Calculated properties

At the Tersoff (force field) level, tetragonal beryllium monoxide (BeO) (space group P42/mnm) (+2% [110] uniaxial strain) shows a strain energy of 2.450 meV per atom and a uniaxial stress σ (positive in tension) of 4.338 GPa. At the DFT-r2SCAN level, Cd4MgZnSe5Te (space group Cm) shows a calculated VBM–CBM gap of 1.23 eV. At the DFT (LDA) level, tetragonal NiPdZn2As2 (nickel palladium zinc arsenide) (space group P-4m2) (+1.5% [100] uniaxial strain) shows a density of states within about 0.2 eV of the Fermi energy of 0.342 states/eV per atom. At the DFT-r2SCAN level, monoclinic ZnAg2SiS2TeSe (space group Cm) shows an electron effective mass of 0.16 m0. At the WC level, cubic MgInBi intermetallic (space group F-43m) shows a longitudinal sound speed in the polycrystalline material of 2.932 km/s, a speed of sound (shear waves, polycrystal) of 1.366 km/s and a Debye characteristic temperature from elastic data of 148.6 K. At the LDA (VWN) level, rocksalt tantalum(IV) carbide ((110) biaxial strain, ε = -1%) shows a calculated VBM–CBM gap of 0.00 eV. According to DFT-PBEsol, orthorhombic Nb2WMo9 intermetallic (space group Immm) has a speed of sound (shear waves, polycrystal) of 3.364 km/s and a Debye characteristic temperature from elastic data of 447.1 K. At the rev-vdW-DF2 level, monoclinic Na2Hf2O5 (sodium hafnium oxide) (space group C2/m) (uniaxially strained by +1.5% along [100], zero transverse strain) shows a calculated min. direct gap of 3.332 eV. According to DFT-r2SCAN, tetragonal Ag2ZnPbTe4 (silver zinc lead telluride) (space group I-42m) (under 1 GPa) has a density of states within about 0.2 eV of the Fermi energy of 0.286 states/eV per atom. According to SevenNet-l3i5 (machine-learned potential), rhombohedral Ni2Ag3 intermetallic (space group R-3m) (remark: without LO-TO splitting) has a highest optical phonon frequency at Γ of 216 cm⁻¹. At the rev-vdW-DF2+SOC level, monoclinic Mn3HgTe4 (manganese mercury telluride) (space group Pm) (remark: not the ground state) shows a density of states within about 0.2 eV of the Fermi energy of 0.285 states/eV per atom, a highest spin moment of any atom of 4.284 Bohr magnetons and a maximum absolute m_orb over all atomic sites of 0.030 Bohr magnetons. According to DFT-PBEsol, trigonal LiIrTe2 (lithium iridium telluride) (space group P-3m1) ([11-20], [1-100] shear strain component = +2.25%) has a strain energy of 1.803 meV per atom and a stress in shear of 1.210 GPa. According to DFT-r2SCAN, Ag2InAlTe2Se2 (space group P1) (remark: without LO-TO splitting) has a highest optical phonon frequency at Γ of 339 cm⁻¹. According to DFT-r2SCAN, monoclinic Hf3GeO8 (space group C2/m) has an average of the 6 shortest interatomic distances from the Hf site of 2.083 Å. According to AM05, In3GaAs4 (space group P-4m2) (remark: without LO-TO splitting) has a highest optical phonon frequency at Γ of 239 cm⁻¹. At the MACE-MPA-0 (machine-learned potential) level, CV2 (space group P-3m1) shows a mean atomic volume of 10.9 Å3/atom. When CV2 (Pbcn) is measured, the volume is 10.99 Å³/atom (diffraction). According to DFT-r2SCAN, hexagonal CaCuAl intermetallic (space group P-62m) has a mean atomic volume of 19.8 Å3/atom. According to DFT-r2SCAN, MgY3O (space group Pm-3m) (on the lattice of MgSc3O) has a minimum optical phonon frequency ω_min at the Γ point (imaginary modes negative) of 131.6 cm⁻¹. According to r2SCAN+SOC, Si2Ge3C (space group Cm) has a mean atomic volume of 17.4 Å3/atom. At the r2SCAN+rVV10 level, tetragonal CuNi2Co3 intermetallic (space group P4/mmm) (keeping the PtNi2Co3 lattice) shows a density of states within about 0.2 eV of the Fermi energy of 0.674 states/eV per atom, a spin polarisation in the vicinity of the Fermi level of -59.77 % and a highest spin moment of any atom of 2.026 Bohr magnetons. At the DFT-HSE06 level, hexagonal BaCu2 intermetallic (space group P6/mmm) shows a density of states within about 0.2 eV of the Fermi energy of 0.370 states/eV per atom, a mean carrier speed at the Fermi energy of 5.778 10⁵ m/s, a G_VRH of 18.55 GPa, a VRH-averaged elastic modulus E of 47.22 GPa, a C11 of 62.47 GPa and a C12 of 24.11 GPa. At the PET-OMAD-S (machine-learned potential) level, orthorhombic HfNbW2C4 (hafnium niobium tungsten carbide) (space group Pmm2) shows an enthalpy of formation of -0.34 eV atom⁻¹. According to DFT-PBEsol, hexagonal Cs2AgAuTe2 (cesium silver gold telluride) (space group P-6m2) (uniaxially strained by +1% along [0001], zero transverse strain) (remark: without LO-TO splitting) has a highest optical phonon frequency at Γ of 144 cm⁻¹. According to DFT-HSE06, tetragonal ZnTiPt6 intermetallic (space group P4/mmm) has an enthalpy of formation of -0.79 eV atom⁻¹. According to MACE-MPA-0 (machine-learned potential), orthorhombic Ti2WAl5 intermetallic (space group Pmmm) has a minimum optical phonon frequency ω_min at the Γ point (imaginary modes negative) of 126.8 cm⁻¹. According to DFT-PBEsol, tetragonal ZrSnO4 (zirconium tin oxide) (space group I-4m2) ((001) biaxial strain, ε = +2.4%) (remark: without LO-TO splitting) has a highest optical phonon frequency at Γ of 636 cm⁻¹. According to HSE03, CoNi5 (space group P4/mmm) has a calculated VBM–CBM gap of 0.00 eV. At the HISS level, tetragonal Nb2GaSb3 (niobium gallium antimonide) (space group P-4m2) shows a C33 of 323.4 GPa, a C44 of 87.94 GPa, a Hill-averaged Poisson ratio of 0.210, a longitudinal sound speed in the polycrystalline material of 5.549 km/s, a speed of sound (shear waves, polycrystal) of 3.360 km/s and a Debye characteristic temperature from elastic data of 408.1 K. At the DFT-PBEsol level, tetragonal TiMoPt6 intermetallic (space group P4/mmm) shows a magnetization M of 0.21 Bohr magnetons per atom. According to non-SCC DFTB (tight binding), SiO2 (space group C2221) (+1.5% uniaxial strain along [001]) has a strain energy of 0.321 meV per atom and a uniaxial stress σ (positive in tension) of 0.478 GPa. According to MS-PBEl, tetragonal W2VSi2 (tungsten vanadium silicide) (space group P4/mbm) has a calculated VBM–CBM gap of 0.00 eV. According to DFT (LDA), HfGeO4 (space group I41/amd) has a minimum optical phonon frequency ω_min at the Γ point (imaginary modes negative) of 92.93 cm⁻¹.